DFT results

Q: What does r²SCAN+rVV10 give for orthorhombic magnesium metaborate [Pbcn]?
A: The density is 2.73 g/cm³, the energy above competing phases is 69 meV/atom and the cohesive energy is 6.41 eV/atom.

Task: estimate the DFT (r2SCAN) result for the orthorhombic RuBe$_4$ (010) surface [Cmcm].
Answer: work function 4.4 eV

Q: What does DFT (r2SCAN) give for orthorhombic Ti$_2$AlB$_2$ [Cmmm]?
A: The shear modulus is 159 GPa and the Young's modulus is 368 GPa.

Q: What does DFT (r2SCAN) give for InAl2N3 [Cmc21]?
A: The static dielectric constant is 10.

Task: estimate the a fit to the RPA's screening (on r²SCAN's bands) result for tetragonal AgIn$_5$Te$_8$ [P-42m].
Answer: inverse range of the screening 1.12 Å⁻¹

Task: estimate the Boltzmann equation in r²SCAN result for Y4Al4O11 [P1].
Answer: share of the lattice thermal conductivity that is tunnelling between modes in r2SCAN at 300 K 7.30 %, ratio of the best direction's lattice thermal conductivity to the worst's at 300 K by the Boltzmann equation in r2SCAN 1.41, lattice thermal conductivity in its worst direction at 300 K by the Boltzmann equation in r2SCAN 7.39 W/(m K), mean width of the phonons, as a share of their frequency, in r2SCAN at 300 K 1.7 % and mean lattice thermal conductivity at 300 K by the Boltzmann equation in r2SCAN 9.09 W/(m K)

Q: What does Boltzmann equation in r²SCAN+rVV10 give for orthorhombic Sc$_2$TeS$_2$ [Immm]?
A: The share of the lattice thermal conductivity that is tunnelling between modes at 300 K by the Boltzmann equation in r2SCAN is 2.34 %, the ratio of the best direction's lattice thermal conductivity to the worst's at 300 K by the Boltzmann equation in r2SCAN is 1.72, the lattice thermal conductivity in its worst direction at 300 K by the Boltzmann equation in r2SCAN is 4.66 W/(m K), the mean width of the phonons, as a share of their frequency, at 300 K by the Boltzmann equation in r2SCAN is 3.26 % and the mean lattice thermal conductivity in r2SCAN with dispersion forces at 300 K is 6.68 W/(m K).

Q: What does r²SCAN+rVV10 give for LuWN2 [P-1]?
A: The calculated least direct gap is 0.77 eV.

Task: estimate the DFT (r2SCAN) result for rhombohedral Rb$_3$Pd$_4$F$_{12}$ [R-3m].
Answer: net magnetic moment 0.0 μB per atom

Q: What does DFT (r2SCAN) give for tetragonal Zr$_2$CdTl [P4/mmm]?
A: The bulk modulus is 99 GPa.

Task: estimate the DFT (r2SCAN) result for Ca2MnO4 [I41/acd].
Answer: largest atomic moment 2.38 μB, magnetisation 0.00 T and lead of parallel spins over the best other order -48 meV per magnetic atom
As measured, Ca2MnO4 (I41/acd) has an ordered moment of 2.6 μB (for Mn, 1.5 K, neutron powder diffraction).

Q: What does hybrid DFT (HSE06) give for OsP4 [P21/c]?
A: The calculated least direct gap is 1.66 eV.
Experimentally, OsP4 (h, triclinic, P-1) has a band gap of 0.6 eV (powder, 450 to 500 K, thermal gap, twice the resistivity activation energy, resistivity vs temperature).